Simulation summary

- Sc6As5S in C2/m, monoclinic, (10-1) slab: r2SCAN meta-GGA (remark: on (10−1), O next to Sc, H to As and Sc) dissociation barrier of adsorbed H2O (r2SCAN) 0.90 eV, kinetic barrier to dissociative adsorption of H2O gas with the r2SCAN meta-GGA 0.07 eV, DFT-r2SCAN energy of side-by-side H2O dissociation products -0.05 eV, energy of the H2O dissociation transition state with the r2SCAN functional 0.07 eV
- CuCaI in P-3m1, trigonal, (0001) slab: r2SCAN meta-GGA work function φ 4.3 eV
- Sn4Os3O14 in Pmn21: r2SCAN meta-GGA cell volume per atom 11 Å3/atom
- L12 PtNi3 in Pm-3m, cubic, (211) slab: r2SCAN meta-GGA work function φ 4.7 eV
- AuNa3Te2Br12 in P-1, triclinic: r2SCAN+rVV10 K_0 13 GPa
- Mg4Ba2Ge3 in P-62m, hexagonal: r2SCAN meta-GGA density ρ 4.19 g/cm3, energy relative to competing phases 7 meV/atom, atomization energy per atom 3.05 eV per atom
- La12CrMo11N36 in P1: r2SCAN meta-GGA cell volume per atom 16 Å3/atom
- ScCuBaS3 in Cmcm, orthorhombic: HSE06 hybrid DFT theoretical lowest direct bandgap 2.00 eV; vs expt.: band gap 2.06 eV (powder, diffuse reflection spectroscopy)
- TlGaO4H2 in Pmn2_1, orthorhombic, (010) slab: HSE06, as a correction to r2SCAN+rVV10 ionisation energy calculated with HSE06 8.06 eV, hybrid-functional (HSE06) electron affinity at the most stable facet 5.61 eV
- Ho2ScHfB8 in P6/mmm: r2SCAN meta-GGA enthalpy of formation -0.8 eV per atom
- Co2LuP2 in I4/mmm, tetragonal: r2SCAN meta-GGA maximum local magnetic moment 0.82 Bohr magnetons, μ_0M 0.00 T, spin polarization ratio at the Fermi energy (absolute value) 0.00 %, energy change from FM to the most stable non-FM ordering -7 meV per magnetic atom
- SnPbSrNa2TeSe3 in R3m, rhombohedral: HSE06 with spin-orbit coupling theoretical energy band gap 1.2 eV